Computed values

Crystal & Space group & Case & Theory & Atomic volume [Å^3/atom] & experiment \\
\hline
SnZrSi2O8 & I-4m2 & - & SevenNet-l3i5 (machine-learned potential) & 11.2 & - \\
rhombohedral ordered Ge$_{2.5}$Si$_{0.5}$C & R3m & (0001) in-plane biaxial strain of -2% & AM05 & 16.5 & - \\
Ba2ZrTiO6 & Fm-3m & +3% biaxial strain in the (001) plane & PET-OMAD-S+D3(BJ) (machine-learned potential) & 13.8 & - \\
NiCr2O4 & Fd-3m & +1.5% biaxial strain in the (001) plane & PBEsol & 10.0 & unstrained NiCr2O4 (Fd-3m): volume = 10.24 Å³/atom (302 K, diffraction) \\
cubic strontium titanium trioxide & - & - & PBE & 12.2 & volume = 11.85 Å³/atom (diffraction) \\
hexagonal BAs (boron monoarsenide) & P6$_3$/mmc & - & LDA & 17.5 & BAs (F-43m): volume = 13.63 Å³/atom (diffraction) \\
rhombohedral ordered Sn$_{0.1}$Si$_{0.4}$Ge$_{0.5}$ & R3m & (11-20) in-plane biaxial strain of -2% & MACE-MPA-0 (machine-learned potential) & 22.5 & - \\
Ga2NBr & P-6m2 & - & LDA & 20.3 & - \\
zinc-blende aluminum monophosphide & F-43m & - & PET-MAD-S 1.6 (machine-learned potential) & 20.5 & - \\
full-Heusler AlFe$_2$Ta & - & - & PET-OMat-S (machine-learned potential) & 12.9 & - \\
trigonal GaBBi$_2$ & P3m1 & (0001) in-plane biaxial strain of -0.8% & PBE & 26.7 & - \\
MgZnSiO4 & Imma & -1.6% biaxial strain in the (001) plane & rigid-ion Morse (force field) & 9.8 & - \\
monoclinic CrInBr$_3$ & P2$_1$/c & - & PET-OMat-S (machine-learned potential) & 31.8 & - \\
trigonal TiO$_2$ (titanium(IV) oxide) & P3$_1$21 & - & Buckingham (force field) & 21.4 & TiO2 (P42/mnm): volume = 10.39 Å³/atom (diffraction) \\
GeSi3 & P3m1 & - & CHGNet 0.3.0 (machine-learned potential) & 21.2 & - \\
bcc Fe & Im-3m & - & r²SCAN & 11.7 & volume = 11.73 Å³/atom (diffraction) \\
hexagonal InS (indium(II) sulfide) & P6$_3$/mmc & - & PBE+D3(BJ) & 26.4 & InS (Pnnm): volume = 23.29 Å³/atom (diffraction) \\
CaSc2Si2O8 & P-3c1 & -1.6% biaxial strain in the (0001) plane & rigid-ion Morse (force field) & 14.5 & - \\
rhombohedral ordered Mg$_{0.2}$Zn$_{0.8}$O & R3m & at a pressure of 20 GPa & rigid-ion Morse (force field) & 10.6 & - \\
tetragonal Bi$_2$O$_2$Se (bismuth oxyselenide) & I4/mmm & - & PBEsol & 18.2 & volume = 18.49 Å³/atom (diffraction) \\
cubic Mo$_2$Hf & Fd-3m & +1% uniaxial deformation along [110] & PBEsol & 17.6 & unstrained Mo2Hf (Fd-3m): volume = 18.13 Å³/atom (diffraction) \\
Tl2Ga2SSe3 & P3m1 & - & PBE+D3(BJ) & 26.8 & - \\
rhombohedral Ni$_3$IrSi$_8$ & R-3m & - & MACE-MPA-0 (machine-learned potential) & 14.0 & - \\
monoclinic ordered Zn$_3$Ga$_{0.5}$Al$_{1.5}$O$_6$ & Cm & -2% uniaxial deformation along [001] & MACE-MPA-0 (machine-learned potential) & 11.0 & - \\
tetragonal MoOS & P4/nmm & - & LDA & 13.2 & - \\
tetragonal Cu$_2$NI & I-4m2 & - & PET-OMAD-S (machine-learned potential) & 19.3 & - \\
tetragonal WS$_2$ (tungsten(IV) sulfide) & I-42d & - & revTPSS & 21.4 & WS2 (R3m): volume = 17.74 Å³/atom (diffraction) \\
GaScNAs & P3m1 & - & PET-MAD-S 1.6 (machine-learned potential) & 18.2 & - \\
Ga6N5P & Cm & - & GFN1-xTB (tight binding) & 14.6 & - \\
hexagonal Cr$_3$MnLi$_2$O$_8$ & P6$_3$mc & - & MACE-MPA-0 (machine-learned potential) & 10.0 & - \\
B2NP & P-6m2 & - & LDA & 11.8 & - \\
antiperovskite Sc$_3$BIn & - & - & LDA & 19.2 & volume = 18.96 Å³/atom (diffraction) \\